We ran DFT-r2SCAN on 2H-CuO2Y (space group P6_3/mmc) and found that its mean atomic volume is 15.3 Å³ per atom.
When Na3VS4 (space group P-421c) is calculated with DFT-r2SCAN, the mean atomic volume is 21.9 Å³ per atom.
When AcLa2 (space group P6/mmm) is calculated with DFT-PBE, the mean atomic volume is 39.5 Å³ per atom.
We ran DFT-r2SCAN on Lu2Rh3Ta15 (space group P4/mmm) (no spin) and found that its mean atomic volume is 17.9 Å³ per atom.
When As4P2Pt4Tl (space group Cc) is calculated with DFT-r2SCAN, the mean atomic volume is 18.7 Å³ per atom.
We ran DFT-r2SCAN on Au3Mg (space group P6_3/mmc) and found that its mean atomic volume is 17.3 Å³ per atom. When Au3Mg (Cmcm) is measured, the volume is 16.92 Å³/atom (diffraction).
We ran DFT-r2SCAN on CaCdH6Ru (space group F-43m) and found that its mean atomic volume is 9.5 Å³ per atom.
We ran DFT-PBEsol on melilite-type Ge2MgO7Sr2 and found that its mean atomic volume is 14.7 Å³ per atom.
When C11H9O10 (space group P-3) is calculated with DFT-r2SCAN, the mean atomic volume is 12.1 Å³ per atom.
We ran DFT-r2SCAN on BaMgSn (space group P4/nmm) and found that its mean atomic volume is 33.3 Å³ per atom.
We ran DFT-r2SCAN on Ga3Re (space group Cmcm) and found that its mean atomic volume is 16.1 Å³ per atom.
We ran DFT-r2SCAN on LiTh2CCl2 (space group P-3m1) and found that its mean atomic volume is 20.4 Å³ per atom.
When GeSe4Zn2 (space group I-42m) is calculated with r2SCAN+rVV10, the mean atomic volume is 24.0 Å³ per atom.
We ran r2SCAN+rVV10 on B2LaTa3 (space group P6/mmm) and found that its mean atomic volume is 16.6 Å³ per atom.
When OPb (space group P6_3mc) is calculated with r2SCAN+rVV10, the mean atomic volume is 21.1 Å³ per atom. Experimentally, OPb (P4/nmm) has a volume of 19.84 Å³/atom (diffraction).
We ran DFT-r2SCAN on AlBO3 (space group C2/c) and found that its mean atomic volume is 7.5 Å³ per atom. Experimentally, AlBO3 (R-3c) has a volume of 7.91 Å³/atom (diffraction).
We ran DFT-r2SCAN on Al2O7Rh2Zn (space group R3m) and found that its mean atomic volume is 10.1 Å³ per atom.
We ran r2SCAN+rVV10 on AuPbSn (space group P6_3mc) and found that its mean atomic volume is 29.9 Å³ per atom.
We ran r2SCAN+rVV10 on CaPd2Sc (space group Fm-3m) and found that its mean atomic volume is 19.1 Å³ per atom.
We ran DFT-r2SCAN on GdNaO2 (space group I4_1/amd) and found that its mean atomic volume is 14.2 Å³ per atom. Experiment gives it a volume of 14.28 Å³/atom (diffraction).
We ran DFT-r2SCAN on Ca2PdY (space group Pnma) and found that its mean atomic volume is 30.4 Å³ per atom.
When YScAu (space group Pnma) is calculated with DFT-r2SCAN, the mean atomic volume is 23.8 Å³ per atom.
When ZrOs2 (space group P63/mmc) is calculated with DFT-PBE, the mean atomic volume is 16.9 Å³ per atom. Measurements on ZrOs2 (P63/mmc) find a volume of 16.57 Å³/atom (diffraction).
We ran DFT-r2SCAN on InOSc3 (space group Pm-3m) and found that its mean atomic volume is 17.4 Å³ per atom.
We ran r2SCAN+rVV10 on BaCuGe (space group P6_3/mmc) and found that its mean atomic volume is 25.6 Å³ per atom.
We ran DFT-PBE on BaRu4B4 (space group P42/n) and found that its mean atomic volume is 13.2 Å³ per atom.
We ran DFT-r2SCAN on AuNd2Rh2Si3 (space group Amm2) and found that its mean atomic volume is 18.8 Å³ per atom.
We ran DFT-PBE on HSi3Y5 (space group P6_3/mcm) (no spin) and found that its mean atomic volume is 21.6 Å³ per atom.
When BLiO4Si (space group C222_1) is calculated with DFT-r2SCAN, the mean atomic volume is 9.4 Å³ per atom. In the lab, BLiO4Si (I-4) shows a volume of 9.29 Å³/atom (diffraction).
We ran DFT-r2SCAN on AlZn (space group P4/mmm) and found that its mean atomic volume is 15.2 Å³ per atom.
When Ni3RbSn5 (space group P6/mmm) is calculated with DFT-PBE, the mean atomic volume is 25.9 Å³ per atom.
We ran DFT-r2SCAN on Ba3Sc4O9 (space group R-3) and found that its mean atomic volume is 14.4 Å³ per atom.